Calculated properties

Ti3Br2Cl4 (P3m1) by rev-vdW-DF2 → volume 21 Å³/atom
SnZnCu2Se2Te2 (C2), +2.25% uniaxial deformation along [001] by r2SCAN meta-GGA → volume 26 Å³/atom
hafnium titanium vanadium oxide Hf2TiVO8 (Pmm2), under 1.5 GPa by r2SCAN meta-GGA → volume 12 Å³/atom
CBr3F3Ge (C2/m), under 4 GPa by rVV10 → volume 19 Å³/atom
tantalum titanium oxide Ta2TiO6 (C2/m), C2/m ordering, 33% unlike pairs by r2SCAN meta-GGA → volume 11 Å³/atom
Rn (Fm-3m), started as fcc by PET-MAD-S 1.6+D3(BJ) (machine-learned potential) → volume 67 Å³/atom
calcium cobalt oxide Ca2Co2O5 (Cc) by PBE+U → volume 12 Å³/atom [experimental value: Ca2Co2O5 (Pbcm): volume = 11.94 Å³/atom (100 K, diffraction)]
Ti3W2 (R-3m) by MACE-MPA-0 (machine-learned potential) → volume 16 Å³/atom
scandium hafnium nitride Sc5HfN5 (C2/m), under 9 GPa by DFT (PBEsol) → volume 12 Å³/atom
Dy3Zn3Si2Ge (P-62m) by DFT (PBEsol) → volume 19 Å³/atom
zirconium tin platinum selenide ZrSnPt2Se8 (P1), (001)-plane biaxial strain: -1% by rev-vdW-DF2 → volume 23 Å³/atom
intermetallic Sc4Pd4SnPb (P4/m) by r2SCAN meta-GGA → volume 19 Å³/atom
titanium nickel silicide TiNi2Si3 (R3m), under 4.5 GPa by DFT (PBEsol) → volume 13 Å³/atom
AlSrGeH (P3m1) by SevenNet-0 (machine-learned potential) → volume 20 Å³/atom
MgHg3Se4 (Pc), +1% uniaxial strain along [001] by DFT (PBEsol) → volume 28 Å³/atom
Ba2Au2Zn (C2/m), +0.8% biaxial strain in the (001) plane by PET-OMAD-S (machine-learned potential) → volume 29 Å³/atom